Task: estimate the HSEsol result for Ba₃ClO₁₀P₃ (Pca2₁).
Answer: unit-cell parameter a 14.140 Å, cell parameter along the b axis 5.549 Å and c 14.083 Å
Experiment gives it a = 14.277, b = 5.597, c = 14.159 Å (293 K, diffraction, on the paper's own axes).

Task: estimate the r2SCAN meta-GGA result for Sr2SnSe5 (P21212).
Answer: unit-cell parameter a 12.171 Å, cell parameter along the b axis 16.725 Å and c 8.693 Å
In experiments on it, a = 12.057, b = 16.583, c = 8.639 Å (293 K, diffraction, on the paper's own axes).

Q: What does DFT (PBE) give for TlTiO(PO4) (Pna21)?
A: The unit-cell parameter a is 13.121 Å, the cell parameter along the b axis is 6.576 Å and the c is 10.695 Å.
In experiments on it, a = 12.906, b = 6.468, c = 10.519 Å (293 K, diffraction, on the paper's own axes).

Q: What does HSE06+D3 give for InNd₄S₉Sb (P4₃2₁2)?
A: The unit-cell parameter a is 9.988 Å and the c is 27.586 Å.
In experiments on InNd4S9Sb (P43212), a = 10.072, c = 27.829 Å (293 K, diffraction).

Task: estimate the r²SCAN0 result for P₂Pd₃S₈ (P3̄m1).
Answer: unit-cell parameter a 7.048 Å and c 7.301 Å
In experiments on P2Pd3S8 (P-3m1), a = 6.836, c = 7.239 Å (diffraction).

Task: estimate the r²SCAN+D4 result for Ge₃V₅ (I4/mcm).
Answer: unit-cell parameter a 9.555 Å and c 4.808 Å
When it is measured, a = 9.55, c = 4.83 Å (W5Si3 type).

Task: estimate the r²SCAN0 result for delafossite CuAlO2 (R-3m).
Answer: unit-cell parameter a 2.834 Å and c 16.853 Å
In experiments on CuAlO2 (R-3m), a = 2.86 Å (delafossite, X-ray diffraction).

Q: What does r²SCANh give for LaAgSb2 (P4/nmm)?
A: The unit-cell parameter a is 4.389 Å and the c is 11.112 Å.
In experiments on it, a = 4.391, c = 10.848 Å (tetragonal ZrCuSi2-type, powder XRD).

Task: estimate the revPBE result for skutterudite LaRu₄Sb₁₂.
Answer: unit-cell parameter a 9.437 Å
In experiments on it, a = 9.278 Å (filled skutterudite).

Task: estimate the RPBE result for OTeTh (P4/nmm) (remark: it relaxed far from the starting structure).
Answer: unit-cell parameter a 4.053 Å and c 11.488 Å
As measured, it has a = 4.12, c = 7.56 Å (PbFCl type, X-ray diffraction).

Task: estimate the revPBE result for alpha-NbO2 (I41/a).
Answer: unit-cell parameter a 13.865 Å and c 6.066 Å
Measurements on it find a = 13.71, c = 5.985 Å (tetragonal, distorted rutile superstructure, X-ray diffraction).

Task: estimate the B3LYP result for FeO₃Si (Pbca).
Answer: unit-cell parameter a 5.367 Å, cell parameter along the b axis 18.568 Å and c 9.300 Å
Measurements on it find a = 5.239, b = 18.417, c = 9.073 Å (diffraction, on the paper's own axes).

Q: What does B3LYP give for half-Heusler NiSnTi (F4̄3m)?
A: The unit-cell parameter a is 5.954 Å.
When it is measured, a = 5.931 Å (half-Heusler, synchrotron powder XRD).

Q: What does HSE06 hybrid DFT give for long-period superstructure epsilon-Cu₃Sn?
A: The unit-cell parameter a is 5.397 Å, the cell parameter along the b axis is 48.746 Å and the c is 4.371 Å.
Experimentally, it has a = 5.521, b = 47.781, c = 4.334 Å (293 K, diffraction, on the paper's own axes).

Task: estimate the vdW-DF3-opt2 result for Se₃Zr (P2₁/m).
Answer: unit-cell parameter a 5.404 Å, cell parameter along the b axis 3.743 Å, c 9.417 Å and lattice angle β 97.36 deg
Measurements on Se3Zr (P21/m) find a = 5.415, b = 3.753, c = 9.473 Å (295 K, powder X-ray diffraction, on the paper's own axes).

Task: estimate the DFT-LDA result for Na₂O₄S-V.
Answer: unit-cell parameter a 5.753 Å, cell parameter along the b axis 9.540 Å and c 12.058 Å
Experiment gives it a = 5.868, b = 9.829, c = 12.302 Å (diffraction, on the paper's own axes).

Task: estimate the optB86b-vdW result for AsK₃Se₁₁Ta₂ (Cc).
Answer: unit-cell parameter a 14.869 Å, cell parameter along the b axis 12.897 Å, c 9.895 Å and lattice angle β 99.97 deg

Task: estimate the DFT-LDA result for CuAl2O4 (Fd-3m).
Answer: unit-cell parameter a 7.992 Å
In experiments on CuAl2O4 (Fd-3m), a = 8.064 Å (spinel).

Task: estimate the r²SCANh result for Ba₃MgNb₂O₉ (P3̄m1).
Answer: unit-cell parameter a 5.772 Å and c 7.084 Å
Experiment gives it a = 5.8, c = 7.09 Å (powder X-ray diffraction).

Task: estimate the HSE06+D3 result for LaCoGe3 (I4mm).
Answer: unit-cell parameter a 4.254 Å and c 9.641 Å
When LaCoGe3 (I4mm) is measured, a = 4.35, c = 9.868 Å (diffraction).

Q: What does HSE06+D3 give for Ba₂InSe₅Sm (Cmc2₁)?
A: The unit-cell parameter a is 4.251 Å, the cell parameter along the b axis is 18.521 Å and the c is 13.140 Å.
In experiments on it, a = 4.287, b = 18.805, c = 13.25 Å (153 K, diffraction, on the paper's own axes).

Q: What does r²SCAN+D3 give for rock-salt BaS (Fm3̄m)?
A: The unit-cell parameter a is 6.393 Å.
In experiments on it, a = 6.39 Å (rock salt).

Q: What does B3LYP give for monoclinic As₂Zn?
A: The unit-cell parameter a is 9.478 Å, the cell parameter along the b axis is 7.857 Å, the c is 8.204 Å and the lattice angle β is 102.52 deg.
In experiments on it, a = 9.287, b = 7.691, c = 8.01 Å (X-ray diffraction, on the paper's own axes).

Q: What does r²SCANh give for monoclinic CuO (C2/c) (remark: it relaxed far from the starting structure)?
A: The unit-cell parameter a is 4.085 Å, the cell parameter along the b axis is 4.065 Å, the c is 5.139 Å and the lattice angle β is 93.08 deg.
Experiment gives it a = 4.684, b = 3.423, c = 5.129 Å (monoclinic tenorite, 300 K, X-ray diffraction, on the paper's own axes).